FeSi-type RuSi in P213, +0.75% biaxial strain in the (001) plane | HSE12s | calculated min. direct gap 0.822 eV [lab value: unstrained RuSi (P213): band gap 0.26 eV (electrical transport)]
YGaO₃ in R3c | mBJ | calculated E_g 5.79 eV
gallium sesquisulfide in Imm2, +0.5% isotropic strain within the (001) plane | SCAN+rVV10 | E_strained − E_unstrained 0.259 meV atom⁻¹ | mean in-plane stress σ_∥ (positive = tensile) 0.348 GPa
Cs4TlCl5 in I4, -2.4% uniaxial strain along [100] | DFT (LDA) | E_strained − E_unstrained 1.787 meV atom⁻¹ | σ (uniaxial, tension positive) -0.623 GPa
Be₅CdTe₆ in P31m | rMS-RPBEl | electron band mass 0.68 m₀
Hf3TaAl2C2 in P3m1 | r2SCAN+SOC | density of states within about 0.2 eV of the Fermi energy 0.312 states/eV per atom
Mg2Cd3Te5 in I-4m2 | DFT-PBEsol | mean atomic volume 33.9 Å^3/atom
L12 VPt₃, under uniaxial strain of +1.5% in the [001] direction | HISS | lowest ω_opt(Γ) (< 0 if imaginary) 120.0 1/cm
Ta₄Mo in R3̄m, under uniaxial strain of +1.5% in the [112̄0] direction | hybrid DFT (HSE06) | mean atomic volume 17.6 Å^3/atom
half-Heusler TaFeSb, +1.6% isotropic strain within the (111) plane | DFT (r2SCAN) (remark: without LO-TO splitting) | highest phonon wavenumber at q = 0 (without LO–TO splitting) 276 1/cm
MnRu₃Ga₂ in P3̄m1 | WC | density of states within about 0.2 eV of the Fermi energy 0.637 states/eV per atom | spin polarisation near the Fermi level 21.51 % | largest on-site spin moment 2.667 Bohr magnetons
Ba₂Cu₂Cd₂S₅ in C2/m | DFT (r2SCAN) | mean atomic volume 23.2 Å^3/atom